Computed values

| crystal | symmetry | observed | functional | G-modulus [GPa] | elastic modulus [GPa] |
|---|---|---|---|---|---|
| KScMo<sub>3</sub>O<sub>8</sub> | P6<sub>3</sub>mc, no. 186 | - | r2SCAN+U | 33 | 83 |
| Li<sub>4</sub>HgP<sub>2</sub> | Cc, no. 9 | - | r2SCAN+rVV10 | 37 | 89 |
| Ta<sub>2</sub>IrAl<sub>3</sub> | P6<sub>3</sub>/mmc, no. 194 | - | DFT (r2SCAN) | 119 | 299 |
| Cs5RbIn2Bi2As2 | C2 | - | r2SCAN+rVV10 | 6 | 16 |
| Ra<sub>2</sub>PbTiO<sub>6</sub> | Fm-3m, no. 225 | - | DFT (r2SCAN) | 89 | 221 |
| ScTiH<sub>3</sub> | P4/nmm, no. 129 | - | DFT (LDA) | 72 | 181 |
| Na<sub>2</sub>AuP | Cmcm, no. 63 | - | DFT (r2SCAN) | 17 | 44 |
| Ruddlesden-Popper Sr2TiO4 | I4/mmm | - | DFT (r2SCAN) | 82 | 207 |
| GeTe2 | I-42d | - | r2SCAN+rVV10 | 10 | 24 |
| CdZnO2 | Pmc21 | - | DFT (r2SCAN) | 26 | 71 |
| CaSn(OH)<sub>2</sub>S<sub>2</sub> | P-3m1, no. 164 | - | r2SCAN+rVV10 | 20 | 49 |
| V<sub>3</sub>Co<sub>2</sub>PN | Fd-3m, no. 227 | - | DFT-PBEsol | 157 | 400 |
| hexagonal Gd2O3 | P-3m1 | Gd2O3 (C2/m): shear modulus 58.8 GPa (polycrystal, room-temperature moduli extrapolated linearly to zero porosity); Gd2O3 (phase not stated): Young's modulus 124 GPa (ceramic, containing about 2% Tb, sintered at 1500 C) | DFT (r2SCAN) | 50 | 135 |
| Li16Cu5Al11 | I-43m | - | DFT (r2SCAN) | 41 | 98 |
| Ni<sub>2</sub>OsIr<sub>2</sub> | C2/m, no. 12 | - | DFT (r2SCAN) | 162 | 417 |
| CaPd<sub>2</sub>In | Fm-3m, no. 225 | - | DFT-PBEsol | 26 | 72 |